DFT results

Sc₂Rh₄Ag₂B (I4/mmm) | MACE-MPA-0 (machine-learned potential) | modulus of rigidity (Hill average) 45.36 GPa | Hill-averaged Young's modulus 123.3 GPa | stiffness matrix element C11 231.1 GPa | stiffness matrix element C12 75.31 GPa | stiffness matrix element C13 123.9 GPa | stiffness matrix element C33 207.6 GPa
YHf4Fe5 (P4/mmm) | PET-OMat-S (machine-learned potential) | stiffness matrix element C44 52.65 GPa | isotropic Poisson ratio (VRH) 0.295 | v_L (polycrystal) 4.625 km/s | transverse sound velocity v_t of the polycrystalline aggregate 2.492 km/s | Debye temperature from elastic constants 329.2 K
skippenite (Bi2Se2Te) (R-3m) | HSE06+D3 | theoretical E_g (direct) 1.365 eV | median ħω of optical transitions 2.980 eV [lab value: Bi2Se2Te (alloy, R-3m): band gap 0.25 eV (ARPES at 10-80 K)]
Ba6AlSbAs (P-6) | DFT (r2SCAN) | electronic DOS in a window of about ±0.2 eV centered on the Fermi energy 0.756 states/eV per atom
Rb4ZnCdPbSn (Cm) | DFT-PBEsol | theoretical E_g 0.25 eV
MgMn₂Rh₃ (P4/mmm) | DFT (LDA) (remark: doubtful: it includes the strain energy of another functional's geometry) | E_f -0.07 eV atom⁻¹
Ba4Zr3TiO12 (P4/mmm), at 6 GPa | DFT (r2SCAN) | electron effective mass m* 0.76 m_0
ordered Ta₂.₅Nb₂.₅Mn (Pmm2), Pmm2 site ordering, fraction of unlike pairs = 52% | optB88-vdW (remark: doubtful: it includes the strain energy of another functional's geometry) | E_f -0.01 eV atom⁻¹
UTcC₂ (Pnma) | HSE12 | electronic DOS in a window of about ±0.4 eV centered on the Fermi energy 0.567 states/eV per atom
CuAlSTe (Ama2) | DFT (r2SCAN) | ΔE relative to the I212121 configuration 43.22 meV per atom
C14H8Se2 (P21/c), on the lattice of C14H8S2 | r2SCAN+D3(BJ) | hole conductivity effective mass (directional harmonic mean) 4.225 m_0 | modulus of rigidity (Hill average) 7.12 GPa | Hill-averaged Young's modulus 18.81 GPa | isotropic Poisson ratio (VRH) 0.322
Ta₂W₃Mo₂ (R-3m) | HSE12s | theoretical E_g 0.00 eV
Al₇PSb₆ (I-4m2) | DFT-PBEsol | E_f -0.16 eV atom⁻¹
Sr₂OTe (P4/nmm) | DFT (LDA) | optical absorption threshold at 10 per micron 2.888 eV | reflectance R at λ = 589 nm 22.29 % | real part of the complex refractive index at 589 nm 2.787 | 589 nm extinction coefficient 0.054 | real part of the complex refractive index at 193 nm 1.739 | 193 nm extinction coefficient 1.807
Zr3Ni3Ge2Si (P-62m) | MACE-MPA-0 (machine-learned potential) | stiffness matrix element C44 123.5 GPa | isotropic Poisson ratio (VRH) 0.288 | v_L (polycrystal) 6.041 km/s | transverse sound velocity v_t of the polycrystalline aggregate 3.296 km/s | Debye temperature from elastic constants 438.2 K
Zr₂PdNiCu₂In₂ (P-4m2) | AM05 | electronic DOS in a window of about ±0.2 eV centered on the Fermi energy 0.423 states/eV per atom